Computed values

Experiment gives YAlO3 (P63/mmc) a volume of 12.34 Å³/atom (diffraction).
Task: estimate the MACE-MPA-0 (machine-learned potential) result for YAlO3 (Pnma).
Answer: volume per atom 10.5 Å³/atom

Q: What does HSE06 give for the tetragonal MgAgCu2(100) surface (I-4m2) (9.6 Å thin film)?
A: The electronic density of states near the Fermi level (within about 0.2 eV) is 0.322 states/eV per atom.

Q: What does PET-OMAD-S (machine-learned potential) give for rhenium on the silver site in cubic PtAg3 (Pm-3m) (1 in every 24 substituted)?
A: The substitution energy is 1.85 eV.

Task: estimate the PBEsol result for Pb substituting for Pt (11-fold site) in Pt2Si (P31m) (1 in 18).
Answer: substitution energy 2.20 eV